AgZn2GaSe4 (I-42m), -2.4% uniaxial strain along [110] / HSE06 hybrid DFT / average strain perpendicular to the loading direction: 0.759 %
AlC2GaY6 (Fm-3m) / DFT-LDA / average volume per atom: 21.8 Å³ per atom
RbPSSe2 (Immm) / DFT (PBEsol) (remark: doubtful) / hole effective mass (harmonic mean over directions): 0.676 m_0
OZn, (10-10) biaxial strain, ε = -1.2% / r2SCAN+D4 / average volume per atom: 11.7 Å³ per atom [lab value: unstrained OZn (P63mc): volume 11.90 Å³/atom (293 K, diffraction)]
antiperovskite CCo3Mg (Pm-3m) / DFT (PBEsol) / average volume per atom: 10.4 Å³ per atom
Cl6KMo (R-3) / DFT-LDA / D(E) averaged from about 0.2 eV below to about 0.2 eV above E_F: 0.666 states/eV per atom / electron spin polarization in an energy window around E_F: 90.14 % / maximum atom-resolved spin moment: 0.782 Bohr magnetons
CGeO6Sn (P312) / DFT (PBEsol) / effective mass of electrons: 0.20 m_0
Ag2Ta (Cmcm) / SevenNet-0 (machine-learned potential) / formation enthalpy: 0.34 eV atom⁻¹
Ag3Sb (Pmmn), (010) biaxial strain, ε = +2.25% / LDA (VWN) / calculated band gap: 0.00 eV [lab value: unstrained Ag3Sb (phase not stated): band gap 0 eV (metallic, no gap)]
TiPd6In (P4/mmm) / SCAN (remark: doubtful: it includes the strain energy of another functional's geometry) / formation enthalpy: -0.63 eV atom⁻¹
Ag2AlGaSe4 (I-42m) / MACE-MPA-0 (machine-learned potential) (remark: without LO-TO splitting) / highest phonon wavenumber at q = 0 (without LO–TO splitting): 331 cm^-1
Ni4Mg2In5Sn (P-42m) / DFT-LDA / calculated band gap: 0.00 eV
Zn3InAlSe5S (R3) / DFT (PBEsol) / mean electronic dielectric constant ε_∞: 7.134 / long-wavelength index of refraction (isotropic average): 2.671
Mo3Nb5 (P4/mmm), (100) biaxial strain, ε = -2% / HISS / average volume per atom: 16.4 Å³ per atom
Au2GaPbZn (P3m1) / HSE06 hybrid DFT / formation enthalpy: -0.07 eV atom⁻¹
Ru4RhAl5 (P4/mmm) / DFT (PBEsol) / average volume per atom: 13.2 Å³ per atom
V2B3 (Cmcm), +3% uniaxial strain along [100] / SOGGA / D(E) averaged from about 0.2 eV below to about 0.2 eV above E_F: 0.401 states/eV per atom / E_strain: 10.20 meV per atom / applied uniaxial stress (σ > 0 for tension): 13.24 GPa
BrFNa2 (P4/mmm) / DFT-LDA / calculated band gap: 4.27 eV
Al2As5BGa2 (R3m), (10-10) biaxial strain, ε = +1% / r2SCAN+rVV10 / E_strain: 2.246 meV per atom / half-trace of the in-plane stress tensor (compression negative): 1.702 GPa
Ga2TaV (Amm2) / DFT (PBEsol) / formation enthalpy: -0.15 eV atom⁻¹
Sr2AuN (R3m) / M08-HX / calculated band gap: 3.12 eV
InAl3AsSb3 (R3m) / r2SCAN meta-GGA (remark: without LO-TO splitting) / highest phonon wavenumber at q = 0 (without LO–TO splitting): 358 cm^-1
AgSe2Y (C2/m), (010) biaxial strain, ε = +1% / DFT (PBEsol) / lowest optical phonon frequency at Γ (imaginary shown as negative): 52.17 cm^-1 / mean electronic dielectric constant ε_∞: 8.553 / long-wavelength index of refraction (isotropic average): 2.925
Ga3Ge3S2Sb3Se (P31m) / vdW-DF3-opt2 / formation enthalpy: -0.24 eV atom⁻¹
Ni2W3 (C2/m) / r2SCAN meta-GGA / average volume per atom: 13.7 Å³ per atom
γ-GaSe / SCAN+rVV10 / total-energy difference E − E_P63/mmc: -1.01 meV per atom
BaPdSi2Sn (I4mm) / HSE06 hybrid DFT / calculated band gap: 0.00 eV
Al2In3P3Sb2 (R3m) / DFT (PBEsol) / bulk modulus K: 59 GPa
zinc-blende BP / r2SCAN meta-GGA / average volume per atom: 11.7 Å³ per atom [lab value: volume 11.77 Å³/atom (diffraction)]
CGaMg3 (Pm-3m) / WC / average volume per atom: 17.1 Å³ per atom
CdLiNaO2 (C2/m) / EV93 / effective mass of electrons: 0.37 m_0
cotunnite-type H2Sr / r2SCAN meta-GGA / ρ: 3.340 g/cm3 / mean nearest-neighbour (NN) spacing: 2.474 Å / unit-cell parameter a: 6.349 Å / b: 3.844 Å / c: 7.304 Å / ⟨d⟩ from the Sr site to its 9 NNs: 2.589 Å [lab value: density 3.26 g/cm³ (orthorhombic), a = 6.361, b = 3.857, c = 7.303 Å (293 K, diffraction, on the paper's own axes)]